First-principles data

formula  space group  system  measured  functional  remark  result
ZrSi<sub>5</sub>N<sub>8</sub>  I-4, tetragonal  -  -  LAK  -  calculated smallest direct gap 4.237 eV
laitakarite (Bi<sub>4</sub>Se<sub>3</sub>)  -  +0.8% biaxial strain in the (0001) plane  -  PBE+D3(BJ)  -  energy relative to the unstrained cell 0.839 meV/atom; mean in-plane stress, positive in tension 0.549 GPa
CaScBiTe<sub>2</sub>Se<sub>2</sub>  P2/m, monoclinic  on the lattice of CaYScTe2Se2  -  HSE06  -  calculated smallest direct gap 1.477 eV
HfAuAl  F-43m, cubic  -  -  PBEsol  without LO-TO splitting  highest zone-center phonon frequency 261 cm⁻¹
Ti<sub>2</sub>NbCo<sub>4</sub>Al<sub>5</sub>  Pm, monoclinic  -0.75% biaxial strain in the (100) plane  -  PBEsol  -  volume 13.3 Å³ per atom
rock-salt scandium mononitride  -  -  volume 11.39 Å³/atom (diffraction)  PBE  -  volume 11.5 Å³ per atom
ZrV<sub>2</sub>SSe<sub>5</sub>  P3m1, trigonal  -3.6% biaxial strain in the (0001) plane  -  LDA  -  net magnetic moment 0.01 μB per atom
copper dialuminide  I4/mmm, tetragonal  +1.2% biaxial strain in the (001) plane  -  r2SCAN  -  strain normal to the (001) plane -1.070 %
GaBNP  P-6m2, hexagonal  +2.4% biaxial strain in the (0001) plane  -  PBE+D3(BJ)  -  energy relative to the unstrained cell 28.21 meV/atom; mean in-plane stress, positive in tension 12.04 GPa
BaSe3  P-421m  +2.25% biaxial strain in the (001) plane, other dimensions held  unstrained BaSe3 (P-421m): band gap 1.6 eV (powder, optical absorption edge)  HSE06@PBE  -  calculated band gap 1.79 eV
zinc-blende CdTe  F-43m  +1.5% shear strain between [110] and [001]  unstrained CdTe (F-43m): highest zone-centre phonon 141 cm⁻¹ (Raman scattering)  SevenNet-0 (machine-learned potential)  without LO-TO splitting  highest zone-center phonon frequency 127 cm⁻¹
cobalt tetraphosphide  Immm, orthorhombic  at 12 GPa  -  PW91  -  calculated band gap 0.00 eV
In<sub>4</sub>GaAlP<sub>6</sub>  Cm, monoclinic  -  -  PBEsol  -  lowest optical phonon at the zone centre (negative if imaginary) 51.46 cm⁻¹
hexagonal La2O3  P-3m1  -  bulk modulus 113 GPa (A-type hexagonal)  PET-OMat-S+D3(BJ) (machine-learned potential)  -  bulk modulus 118 GPa
HoNi2GeSi  P4/nmm, No. 129  -  -  PBE  -  volume 15.3 Å³ per atom
SrHg2Si2  Imm2  -  -  SevenNet-l3i5 (machine-learned potential)  -  formation energy -0.15 eV per atom
Cd4S3Se  Pmm2  -0.8% biaxial strain in the (001) plane  -  PBE  -  lattice constant a 4.204 Å; lattice constant b 8.413 Å; lattice constant c 6.055 Å; density 4.845 g/cm³; mean distance to the nearest neighbour 2.576 Å; shortest distance from Cd to its first shell of neighbours 2.561 Å
WTiSSe3  P3m1  -  -  rev-vdW-DF2  -  volume 20.5 Å³ per atom
Zr<sub>3</sub>Se<sub>2</sub>S<sub>4</sub>  P-1, triclinic  +1% biaxial strain in the (001) plane  -  r2SCAN+D3(BJ)  -  hole mass (harmonic mean over directions) 0.736 m_e; energy relative to the unstrained cell 2.155 meV/atom; mean in-plane stress, positive in tension 1.494 GPa
InGaS<sub>3</sub>  I4/mcm, tetragonal  -  -  PBEsol  -  formation energy -0.19 eV per atom
titania  P6<sub>2</sub>22, hexagonal  +2% biaxial strain in the (10-10) plane, other dimensions held  unstrained TiO2 (anatase, I41/amd): smallest direct gap 3.5 eV  PBE  -  calculated smallest direct gap 3.168 eV
platinum diantimonide  I4/mmm, tetragonal  -  -  PBEsol  -  density of states within about 0.2 eV of the Fermi level 0.433 states/eV per atom; mean Fermi velocity 7.531 10⁵ m/s
Ti<sub>2</sub>N<sub>2</sub>O  Cmc2<sub>1</sub>, orthorhombic  -  -  PBEsol  doubtful  hole mass (harmonic mean over directions) 2.017 m_e
cesium strontium chloride  Cm, monoclinic  +0.75% uniaxial strain along [100]  -  PBEsol  -  mean electron effective mass 0.41 electron masses